DFT results

r2SCAN predicts that cubic perovskite CdCl$_3$Cs (biaxially strained by +1.5% in the (001) plane) (remark: without LO-TO splitting) has a highest-frequency Γ mode without LO–TO splitting of 247 cm-1.
r2SCAN gives NiSi (Pmmn, orthorhombic) (shear strain of +2.25% between the [001] and [010] directions) (remark: without LO-TO splitting) a highest-frequency Γ mode without LO–TO splitting of 423 cm-1. When NiSi (Pnma) is measured, the highest zone-centre phonon is 398 cm⁻¹ (film, Raman scattering at room temperature).
PET-MAD-S 1.6+D3(BJ) (machine-learned potential) gives Al$_2$GaIn$_3$P$_6$ (P3m1, trigonal) (remark: without LO-TO splitting) a highest-frequency Γ mode without LO–TO splitting of 462 cm-1.
PBEsol predicts that Ir$_5$Ni (P4/mmm, tetragonal) (+2% biaxial strain parallel to (110), zero out-of-plane strain) (remark: without LO-TO splitting) has a highest-frequency Γ mode without LO–TO splitting of 221 cm-1.
PET-OMat-S (machine-learned potential) gives CN$_4$Nb$_2$Ta$_3$ (P-6m2, hexagonal) (remark: without LO-TO splitting) a highest-frequency Γ mode without LO–TO splitting of 674 cm-1.
PBEsol gives V$_3$Zn (Pm-3n, cubic) (remark: without LO-TO splitting) a highest-frequency Γ mode without LO–TO splitting of 270 cm-1.
MACE-MPA-0 (machine-learned potential) gives GaIrTiZn (F-43m, cubic) (remark: without LO-TO splitting) a highest-frequency Γ mode without LO–TO splitting of 225 cm-1.
r2SCAN gives NbPt$_3$ (Pm-3m, cubic) (biaxially strained by +0.5% in the (001) plane) (remark: without LO-TO splitting) a highest-frequency Γ mode without LO–TO splitting of 164 cm-1.